Computed values

Compound & Symmetry & Case & experiment & Functional & Remark & Result \\
\hline
trigonal TaNbSi2C4 & P3m1 & (10-10)-plane biaxial strain: -4.5%, cell clamped out of plane & - & r2SCAN meta-GGA & without LO-TO splitting & top optical phonon 850 cm-1 \\
triclinic IrGeSe4 & P-1 & - & - & r2SCAN+D3(BJ) & - & volume 21.6 Å³/atom \\
monoclinic Sr2AgAuO4 & C2/m & - & - & MACE-MPA-0+D3(BJ) (machine-learned potential) & - & volume 15.7 Å³/atom \\
orthorhombic PtGe2 (platinum digermanide) & Pnnm & (001)-plane biaxial strain: +2%, cell clamped out of plane & - & r2SCAN meta-GGA & - & lowest optical phonon at the zone centre (negative if imaginary) 80.08 cm⁻¹ \\
LaTiIr2Ga & I-4m2 & - & - & GGA-PBEsol & without LO-TO splitting & top optical phonon 266 cm-1 \\
tetragonal Pt2Al3 & I4/mmm & - & - & r2SCAN meta-GGA & - & density of states within about 0.2 eV of the Fermi level 0.226 states/eV per atom \\
cubic Y3LuNi4Sb4 & P-43m & - & - & PET-OMat-S (machine-learned potential) & - & mean lattice thermal conductivity at 300 K 4.901 W/(m K); mean lattice thermal conductivity at 300 K with a single isotope of each element 4.975 W/(m K) \\
cubic AgCr4NiSe8 & F-43m & - & - & DFT-LDA & doubtful: it includes the strain energy of another functional's geometry & energy of formation -0.32 eV/atom \\
AuInSb & P3m1 & - & - & r2SCAN meta-GGA & - & energy of formation -0.09 eV/atom \\
rhombohedral SrCaNCl & R3m & - & - & r2SCAN+D4 & without LO-TO splitting & top optical phonon 421 cm-1 \\
tetragonal Y4SiGeS2 & I-4m2 & - & - & GGA-PBEsol & - & energy of formation -1.55 eV/atom \\
GeC2N2S2 & P-1 & - & - & optB88-vdW & - & theoretical smallest direct gap 2.089 eV \\
trigonal BaCaAu2P2 & P-3m1 & - & - & GGA-PBEsol & - & shear modulus (Hill average) 38.83 GPa; Young's modulus (Hill average) 98.72 GPa; elastic constant C11 154.5 GPa; elastic constant C12 51.52 GPa; elastic constant C13 45.27 GPa; elastic constant C33 84.30 GPa \\
monoclinic Na3TaSeS3 & Cm & - & - & r2SCAN meta-GGA & - & highest zone-centre vibration of the computed cell 429.5 cm⁻¹; energy of mixing from Na3TaS4 and Na3TaSe4 in the I-42m structure 0.066 meV/atom \\
orthorhombic BeCu2Br2Cl2 & Fmm2 & - & - & r2SCAN+D4 & - & mean electron mass 0.33 m_e \\
cubic VRu3 & Pm-3m & - & - & OFR2 & - & density of states within about 0.2 eV of the Fermi level 1.158 states/eV per atom; mean Fermi velocity 4.436 10⁵ m/s \\
trigonal In2AlNP2 & P3m1 & - & - & rSCAN & - & theoretical band gap 0.00 eV \\
Ba2HfZrSi2O10 & P-1 & - & - & GGA-PBEsol & - & mean electronic relative permittivity 3.800; long-wavelength refractive index (mean over directions) 1.949 \\
orthorhombic BaSrCaFeO5 & Imm2 & 8 GPa & - & HSE06 hybrid DFT & doubtful: the cell isn't fully relaxed & volume 12.9 Å³/atom \\
YScAl2N4 & C2/m & +4.5% biaxial strain in the (001) plane, other dimensions held & - & RS-DDH & - & theoretical band gap 1.88 eV \\
PdAl2 & Fm-3m & - & - & DFT-LDA & - & density of states within about 0.4 eV of the Fermi level 0.400 states/eV per atom \\
rhombohedral Ba2LaRuO6 & R-3 & +2% axial strain in the [11-20] direction & unstrained Ba2LaRuO6 (P-1): ordered moment 1.96 μB (powder, for Ru, neutron diffraction) & WC & not the ground state & largest spin moment on one atom 1.859 μB \\
In2Ga2S3Se & R3m & - & - & SevenNet-l3i5+D3(BJ) (machine-learned potential) & - & volume 24.9 Å³/atom \\
orthorhombic SrAl & Cmcm & - & - & r2SCAN+D3(BJ) & - & volume 33.3 Å³/atom \\
monoclinic In8SnPb & C2/m & ε_biax = -0.8% in the (010) plane & - & GGA-PBEsol & doubtful: the k-mesh, or the interpolation on it, may be too coarse & energy relative to the unstrained cell 0.560 meV/atom \\
monoclinic ZrSeS4 & P2/m & - & - & optB88-vdW & - & mean electron mass 0.20 m_e \\
monoclinic In3GaAs3Sb & Cm & - & - & HSE06 hybrid DFT & doubtful: it includes the strain energy of another functional's geometry & energy of formation -0.31 eV/atom \\
hexagonal YHBrI & P6_3mc & 1 GPa & - & DD-PBE0 & - & theoretical band gap 4.44 eV \\
cubic YRhAgZn & F-43m & - & - & HSE06 hybrid DFT & - & theoretical band gap 0.00 eV \\
Pd5SnSi & P4/mmm & - & - & r2SCAN meta-GGA & - & phonon-limited resistivity at 300 K 12.8 μΩ cm \\
L10 CoPt & P4/mmm & +2% axial strain in the [001] direction & - & MEAM (force field) & - & energy relative to the unstrained cell 2.417 meV/atom; uniaxial stress, positive in tension 2.897 GPa \\
tetragonal HgZnTe2 & P-4m2 & - & - & WC & doubtful: it includes the strain energy of another functional's geometry & energy of formation -0.26 eV/atom \\